Simulation summary

A-type lanthana, (0001) biaxial strain, ε_∥ = +2.4%, ε_⊥ = 0 by PBEsol → theoretical lowest direct bandgap 3.886 eV [experimental value: La2O3 (C-form, Ia-3): optical gap 5.6 eV (film, onset of strong absorption, UV absorption edge)]
hexagonal titanium diboride by PBEsol → near-Fermi-level density of states (DOS, window half-width ≈ 0.2 eV) 0.125 states/eV per atom, modulus of rigidity (Hill average) 269.1 GPa, Young's modulus (Voigt–Reuss–Hill average) 603.3 GPa, elastic modulus C11 674.8 GPa, elastic modulus C12 71.85 GPa, elastic modulus C13 111.2 GPa [experimental value: shear modulus 263 GPa (isotropic average), Young's modulus 530 GPa (hexagonal), C11 690 GPa (hexagonal, single crystal, 298 K), C12 56.5 GPa (single crystal, 300 K, rectangular parallelepiped resonance), C13 93 GPa (single crystal, dynamic resonance)]
gallium arsenide, -1.5% (111) biaxial strain by HSE06@PBE → theoretical lowest direct bandgap 1.238 eV [experimental value: unstrained GaAs (sphalerite, F-43m): band gap 1.43 eV (at Γ)]
lithium nitrate in R-3c, No. 167, (0001) biaxial strain, ε_∥ = +2.4%, ε_⊥ = 0 by HSE06@PBE → theoretical band gap 5.25 eV